With PBEsol, we obtain for Cs6H4ClF (space group C2/m) a Debye temperature Θ_D from the average sound velocity of 146.7 K.
Calculations on Pt5CuP (space group P4/mmm) with PBEsol yield a volume per atom of 14.6 Å^3/atom.
With HSE06+BSE, we obtain for montroydite (HgO) (space group Pnma) (-2.4% uniaxial deformation along [010], cell otherwise fixed) a median energy of optical transitions of 5.446 eV.
With rVV10, we obtain for 1T-PtS2 a hole eff. mass (directional harmonic avg.) of 0.712 m_0.
Calculations on VCdBr4 (space group C2/m) (UUD spin structure) with GAM yield a largest atomic spin magnetic moment of 2.737 μ_B and a total energy difference ΔE relative to the FM-initialised state of 8.516 meV per V atom.
With LDA, we obtain for Ta5AgIn4 (space group P4/mmm) (at 8 GPa) a N(E) within ~0.2 eV of E_F of 0.562 states/eV per atom.
Calculations on Ba2SiSe2S2 (space group P21/m) with GW (G₀W₀@HSE06) yield a calculated lowest direct bandgap of 4.130 eV.
Calculations on C26H16Se2 (space group P21/c) with MS0 (remark: doubtful: it includes the strain energy of another functional's geometry) yield an E_f of -0.02 eV atom⁻¹.
Calculations on InN (+0.75% isotropic strain within the (0001) plane) with PET-OMat-S (machine-learned potential) (remark: without LO-TO splitting) yield a maximum zone-center phonon frequency (no LO-TO splitting) of 530 cm⁻¹. Experimentally, InN (F-43m) has a highest zone-centre phonon of 457 cm⁻¹ (film, Raman scattering).
Calculations on 87R-SiC (+0.8% isotropic strain within the (0001) plane) with HSE06 yield a volume per atom of 10.4 Å^3/atom. Experiment gives unstrained SiC (R3m) a volume of 10.34 Å³/atom (diffraction).
With MACE-MPA-0 (machine-learned potential), we obtain for stannite-type Cu2HgSiTe4 (under 1 GPa) a volume per atom of 28.5 Å^3/atom.
With TASK, we obtain for CaSnTe2 (space group P4/mmm) a hole eff. mass (directional harmonic avg.) of 0.052 m_0.
With LDA, we obtain for CI2Se4 (space group Pna2_1) a calculated lowest direct bandgap of 1.489 eV.
Calculations on TiNbInC (space group P-3m1) with OFR2 yield a volume per atom of 15.2 Å^3/atom.
Calculations on Sr2Sn3O8 (space group C2/m) with HSE06 yield a volume per atom of 15.0 Å^3/atom.
Calculations on FeNbF6 (space group Fm-3m) (↑↓↑↓ spin stacking of (311) planes) with r2SCAN (remark: doubtful: it includes the strain energy of another functional's geometry) yield a relative energy vs. the run started from ferromagnetic order of 256.8 meV per Fe atom.
Calculations on Ta3Mo5 (space group Imm2) with PBEsol yield a volume per atom of 16.1 Å^3/atom.
With PET-OMAD-S (machine-learned potential), we obtain for SiSn (space group P63mc) (remark: without LO-TO splitting) a maximum zone-center phonon frequency (no LO-TO splitting) of 337 cm⁻¹.
With PET-OMAD-S (machine-learned potential), we obtain for TaZrInAl (space group P4mm) a G_H of 53.15 GPa, a Young's modulus (Voigt–Reuss–Hill average) of 139.6 GPa, a second-order elastic constant C11 of 220.5 GPa, a second-order elastic constant C12 of 54.51 GPa, a second-order elastic constant C13 of 100.3 GPa and a second-order elastic constant C33 of 168.9 GPa.
With DD-r2SCANH, we obtain for ordered Ga0.875Al0.125Se0.625S0.375 (space group P3m1) (under 1 GPa) a calculated lowest direct bandgap of 2.508 eV.
Calculations on Pb2HfNbO6 (space group I4/mmm) with HLE17 yield a N(E) within ~0.4 eV of E_F of 0.397 states/eV per atom.
Calculations on NbMoCr3C2 (space group Cm) (-2% uniaxial strain along [001]) with r2SCAN (remark: doubtful: the average over energy may be far from the value at the Fermi level itself, and can even change the other way) yield a N(E) within ~0.2 eV of E_F of 0.574 states/eV per atom.
With PET-OMat-S (machine-learned potential), we obtain for V2Te (space group C2/m) (remark: without LO-TO splitting) a maximum zone-center phonon frequency (no LO-TO splitting) of 303 cm⁻¹.
Calculations on ordered Sn1.5Ge1.5Pb (space group R3m) with PET-MAD-S 1.6 (machine-learned potential) yield a G_H of 19.49 GPa, a Young's modulus (Voigt–Reuss–Hill average) of 51.06 GPa, a second-order elastic constant C11 of 75.06 GPa, a second-order elastic constant C12 of 32.53 GPa, a second-order elastic constant C13 of 27.23 GPa and a second-order elastic constant C33 of 78.99 GPa.
With HSE06, we obtain for TaGeW2Si2 (space group Amm2) a N(E) within ~0.2 eV of E_F of 0.466 states/eV per atom.
Calculations on PbSnTeSe (space group Pmm2) (uniaxial strain ε = -0.5% along [100]) with r2SCAN yield a calculated lowest direct bandgap of 0.179 eV.
Calculations on RbCuMnTe2 (space group I-4m2) with MACE-MPA-0 (machine-learned potential) yield an E_f of -0.49 eV atom⁻¹.
With PBEsol, we obtain for HfZrRuCo (space group F-43m) a bulk elastic modulus of 179 GPa.
With HSE06, we obtain for ordered BaZn0.5Mg0.5 (space group Imm2) an E_f of -0.06 eV atom⁻¹.
With LDA, we obtain for Ag3Cd (space group Pm-3m) a volume per atom of 16.6 Å^3/atom.
Calculations on rutile SnO2 (space group P4_2/mnm) with rigid-ion Morse (force field) yield a volume per atom of 12.0 Å^3/atom. Measurements on it find a volume of 11.91 Å³/atom (diffraction).
With r2SCAN, we obtain for NbMoSi2C4 (space group P3m1) an E_f of 0.15 eV atom⁻¹.